Crystal, Symmetry, Case, lab value, Theory, Remark, Result
C15 NbCo₂, -, biaxially strained by +1% in the (001) plane, -, GGA-PBEsol, -, electronic DOS in a window of about ±0.2 eV centered on the Fermi energy 1.679 states/eV per atom
trinickel aluminide, Pm-3m, cell parameters taken from Pt₃Al, "unstrained Ni3Al (cubic Cu3Au type (L1_2), Pm-3m): ordered moment 0.075 μB (for Ni, magnetisation)", r²SCAN, -, electronic DOS in a window of about ±0.2 eV centered on the Fermi energy 0.747 states/eV per atom; mean carrier speed at the Fermi energy 2.589 10⁵ m/s; spin polarization around the Fermi energy -50.48 %; max. atomic spin moment m_s 0.440 μ_B
AuCu3Ge4, P2/m, -, -, rSCAN, -, electronic DOS in a window of about ±0.2 eV centered on the Fermi energy 0.323 states/eV per atom
AuAlSe₂, P3m1, -, -, GGA-PBE, -, electronic DOS in a window of about ±0.2 eV centered on the Fermi energy 0.234 states/eV per atom; mean carrier speed at the Fermi energy 2.798 10⁵ m/s
CeFeIrP₂, I-4m2, cell parameters taken from CeFeCoP₂, -, DFT-LDA, doubtful, electronic DOS in a window of about ±0.2 eV centered on the Fermi energy 0.936 states/eV per atom
Pt₂Pd₂GeSi₃, Pm, -, -, r²SCAN, -, electronic DOS in a window of about ±0.2 eV centered on the Fermi energy 0.256 states/eV per atom
GeBiGaSe₄, I-4m2, -, -, optB88-vdW, -, electronic DOS in a window of about ±0.2 eV centered on the Fermi energy 0.307 states/eV per atom
Nb₃VC₂N₂, Cm, "under uniaxial strain of +2% in the [001] direction, other dimensions fixed", -, r²SCAN, -, electronic DOS in a window of about ±0.2 eV centered on the Fermi energy 0.541 states/eV per atom
Ca2CuO2Cl2, I4/mmm, +3.6% shear strain between [110] and [001], -, r²SCAN, -, electronic DOS in a window of about ±0.2 eV centered on the Fermi energy 0.116 states/eV per atom
silicon carbide, P6₃/mmc, +1% uniaxial deformation along [11-20], -, GGA-PBEsol, -, electronic DOS in a window of about ±0.2 eV centered on the Fermi energy 0.113 states/eV per atom
NaAuCl₂, P4/mmm, cell parameters taken from NaAgCl₂, -, revPBE, doubtful, electronic DOS in a window of about ±0.2 eV centered on the Fermi energy 0.112 states/eV per atom
MnAl₂B₆, R-3m, -, -, DFT-LDA, -, electronic DOS in a window of about ±0.2 eV centered on the Fermi energy 0.369 states/eV per atom; spin polarization around the Fermi energy 74.04 %; max. atomic spin moment m_s 0.859 μ_B